DFT results

Calculations on Zn<sub>2</sub>Cd<sub>4</sub>S<sub>5</sub>Te (#156) (under 2 GPa pressure) with Stillinger-Weber (force field) yield an atomic volume of 24 Å³/atom.
Calculations on In2Ga3AlN6 (Cm) (+2.4% biaxial strain in the (100) plane, other dimensions held) with HSE06@PBE yield a computed lowest direct band-gap energy E<sub>dir</sub> of 1.800 eV.
With HSE06@PBE, we obtain for Al4Te2SeS (Pm) (-0.5% biaxial strain in the (100) plane) a computed lowest direct band-gap energy E<sub>dir</sub> of 2.199 eV.
Calculations on ordered ReSe₀.₇₅Te₁.₂₅ (No. 6) with PBE+D3(BJ) yield an electronic DOS in a window of about ±0.4 eV centered on the Fermi energy of 0.507 states/eV per atom.
Calculations on ZnCdMgO<sub>3</sub> (#156) (+2% isotropic strain within the (11-20) plane) with GW (G0W0@PBE) yield a computed lowest direct band-gap energy E<sub>dir</sub> of 2.093 eV.
Calculations on VBiPb<sub>2</sub>O<sub>6</sub> (#123) with MACE-MPA-0 (machine-learned potential) (remark: not the ground state) yield an atomic volume of 15 Å³/atom. As measured, VBiPb2O6 (Pc) has a volume of 16.36 Å³/atom (diffraction).
With EAM (force field), we obtain for WMo (Cmme) (-1% biaxial strain in the (010) plane) (remark: without LO-TO splitting) a highest Γ-point phonon frequency of 282 1/cm.
Calculations on rock-salt NaCl (Fm-3m) (+3% uniaxial strain along [111]) with HSE06@PBE yield a computed band-gap energy of 6.4 eV. In experiments on unstrained NaCl (NaCl type, Fm-3m), the band gap is 8.5 eV.
With PET-OMat-S (machine-learned potential), we obtain for NiCoMoSi<sub>6</sub> (#44) an atomic volume of 14 Å³/atom.
Calculations on Mo<sub>2</sub>W<sub>2</sub>SeS<sub>7</sub> (#8) (+1% isotropic strain within the (100) plane) with PET-OMat-S+D3(BJ) (machine-learned potential) yield an energy relative to the unstrained structure of 2.796 meV per atom and a mean in-plane stress σ<sub>∥</sub> (positive = tensile) of 2.502 GPa.
Calculations on ordered Sr<sub>0.5</sub>Ca<sub>0.5</sub>H<sub>2</sub> (#36) (under 2 GPa pressure) with PET-OMat-S (machine-learned potential) yield an atomic volume of 14 Å³/atom.
Calculations on MgCuO₂ (P3m1) with DFT-PBE yield a computed band-gap energy of 0.0 eV.
With HSE06@PBE, we obtain for h-boron nitride (-2% strain applied along the [1-100] axis) a computed band-gap energy of 4.9 eV. Experimentally, unstrained BN (hexagonal, P63/mmc) has a band gap of 5.95 eV (single crystal, direct).
Calculations on SnTiBa<sub>2</sub>O<sub>6</sub> (#25) with RPBE yield a computed band-gap energy of 1.7 eV.
Calculations on rock-salt BaTe (Fm-3m) (+3.6% uniaxial strain along [001]) with DFT-PBEsol yield a density ρ of 5.098 g/cm3, a mean nearest-neighbour distance of 3.462 Å, a minimum distance from Te to its nearest neighbors of 3.462 Å, a maximum distance from Te to its first-shell neighbors of 3.600 Å and an average lateral strain of -0.360 %. Experimentally, unstrained BaTe (Fm-3m) has a density of 5.13 g/cm³ (298 K).
With SevenNet-l3i5+D3(BJ) (machine-learned potential), we obtain for ordered Sc<sub>0.5</sub>In<sub>0.5</sub>N (#123) (-2% strain applied along the [110] axis) a lowest optical phonon frequency at Γ (imaginary shown as negative) of 146.1 1/cm.